{"formula": "Cd3Hg3S5Se", "sg": "P1", "case": "Ga_Hg defect (site 1 of 3), 1 in 9", "xc": "HSE06", "theoretical widest gap near the Fermi level [eV]": 1.005, "theoretical gap between filled and empty levels [eV]": 0.000}
{"formula": "EuCoGe3", "sg": "I4mm", "xc": "r2SCAN", "theoretical band gap [eV]": 0.00}
{"formula": "ordered Ba0.5Sr0.5PtSn3", "sg": "Amm2", "xc": "r2SCAN", "transverse speed of sound in a polycrystal [km/s]": 1.740, "elastic Debye temperature [K]": 194.5}
{"formula": "intermetallic Sr2CaLaIr", "sg": "P4/mmm", "case": "V_Ir^{×} defect, 30-atom cell", "xc": "r2SCAN", "mean outward shift of the defect site's first shell of neighbours [Å]": 0.083, "largest shift of a host atom [Å]": 0.158}
{"formula": "intermetallic WFePt2", "sg": "P4/mmm", "xc": "PBEsol", "bulk modulus [GPa]": 267}
{"formula": "Mg2Zr4CN", "sg": "P-3m1", "case": "Mg_i^{×} defect, 32-atom cell, from the pure elements", "xc": "PBEsol", "formation energy [eV]": 1.36}
{"formula": "LaRhSn", "sg": "P-62m", "xc": "HSE06", "theoretical band gap [eV]": 0.00, "expt.": "band gap 0 eV (a metal, no gap)"}
{"formula": "delafossite PdCoO2", "xc": "AM05+U", "density of states within about 0.4 eV of the Fermi level [states/eV per atom]": 0.209}
{"formula": "Cd6SSe2Te3", "sg": "P-4m2", "case": "neutral Se vacancy, 24-atom cell, from the pure elements", "xc": "r2SCAN", "formation energy [eV]": 2.72}
{"formula": "CaNi4Ge6", "sg": "I-42m", "case": "(100) surface, 9.4 Å film", "xc": "TM", "theoretical band gap [eV]": 0.00}
{"formula": "strontium copper silicide Sr2CuSi", "sg": "R3m", "case": "H_i^{×} defect, 28-atom cell, from the pure elements", "xc": "r2SCAN", "formation energy [eV]": -0.49}
{"formula": "antimony selenide", "case": "two-dimensional (2D) nanosheet", "xc": "r2SCAN", "electron affinity [eV]": 3.84}
{"formula": "TaRu5", "sg": "P-62m", "xc": "SG4", "density of states within about 0.2 eV of the Fermi level [states/eV per atom]": 1.066}
{"formula": "intermetallic SrAu5Ga(100) slab", "sg": "I-4m2", "case": "10.7 Å film", "xc": "PET-OMat-S (machine-learned potential)", "surface energy [J/m²]": 0.71}
{"formula": "strontium calcium silicide SrCaSi", "sg": "P31m", "case": "Ga_Si defect (next to 6 Ca and 3 Sr), 1 in 9", "xc": "HSEsol", "remark": "doubtful", "theoretical gap between filled and empty levels [eV]": 0.050}
{"formula": "hafnium gold zinc nitride Hf4AuZnN2", "sg": "P-6m2", "xc": "HSE06", "theoretical band gap [eV]": 0.00}